DFT results

rock-salt LiCl (space group No. 225), -2% uniaxial strain along [111] by PET-MAD-S 1.6 (machine-learned potential) (remark: without LO-TO splitting) → highest zone-center phonon 198 cm⁻¹; vs lab value: LiCl (Fm-3m): highest zone-centre phonon = 201 cm⁻¹ (film, far-infrared transmission)
CrWO₄ (space group No. 113) by PET-OMat-S (machine-learned potential) (remark: doubtful: it relaxed to a cell whose proportions differ from the given one's by over 8%) → volume 11.3 Å³ per atom